Simulation summary

1. HfNb3CN2 [Imm2]: r²SCAN unit cell dimension a 4.440 Å, b-axis lattice constant 4.469 Å, c-axis lattice parameter 8.802 Å, mass density 9.455 g/cm^3, average nearest-neighbor distance ⟨d_NN⟩ 2.158 Å
2. Mn2CoPd3 [Cmmm], on the lattice of Mn2CoNi3: PBEsol average nearest-neighbor distance ⟨d_NN⟩ 2.461 Å, average Pd-site bond length (12 nearest neighbors) 2.483 Å
3. MgLuCu2 [Fm-3m]: LDA electronic density of states near the Fermi level (within about 0.2 eV) 0.680 states/eV per atom, mean Fermi speed 5.247 10⁵ m/s
4. Pd2Ni [I4/mmm], FM ordering: PBEsol unit cell dimension a 2.704 Å, c-axis lattice parameter 10.90 Å, mass density 11.32 g/cm^3, average nearest-neighbor distance ⟨d_NN⟩ 2.571 Å
5. Hf4Pt4BiSb3 [Fmm2]: HSE06+D3(BJ) computed energy band gap 0.00 eV
6. Ba2LaTaO6 [R-3], -0.75% [1-100] uniaxial strain: BEEF-vdW (remark: doubtful) m_h* (harmonic average over directions) 2.062 mₑ
7. BaSr2CaTe4 [P2/m]: WC m_h* (harmonic average over directions) 0.355 mₑ
8. IrNiSi [P4/nmm], at 1.5 GPa: PBEsol+DMFT maximum long-time d-shell magnetic moment in the paramagnetic phase 0.089 μB, max. instantaneous d moment 0.984 μB, quasiparticle mass enhancement 1.147
9. SrCuAs [P63/mmc]: vdW-DF-C09 volume 21.7 Å^3/atom
10. VSe [P63/mmc], +1.6% [1-100] uniaxial strain: r²SCAN (remark: not the ground state) volume 19.4 Å^3/atom [expt.: unstrained VSe (P63/mmc): volume 16.59 Å³/atom (diffraction)]
11. CuInSi2O6 [R3], +1% equibiaxial strain in (0001), other strain components zero: LAK computed energy band gap 0.70 eV
12. In5AlN4Sb2 [P3m1]: PBEsol (remark: without LO-TO splitting) top zone-centre optical mode 737 cm⁻¹
13. CdGa4P4Se [R3m]: r²SCAN conduction-band effective mass 0.14 mₑ
14. LaFeSi3 [I4mm], -4.5% [110] uniaxial strain: MS-PBEl electronic density of states near the Fermi level (within about 0.2 eV) 0.441 states/eV per atom, strain energy per atom 21.58 meV atom⁻¹, axial stress under uniaxial loading (tensile positive) -9.413 GPa
15. Zr3Sn [P63/mmc]: r²SCAN volume 22.3 Å^3/atom [expt.: Zr3Sn (Pm-3n): volume 22.31 Å³/atom (diffraction)]
16. rock salt InAs [Fm-3m]: PET-OMAD-S (machine-learned potential) enthalpy of formation -0.06 eV/atom [expt.: InAs (F-43m): formation enthalpy -58.6 kJ/mol (298 K)]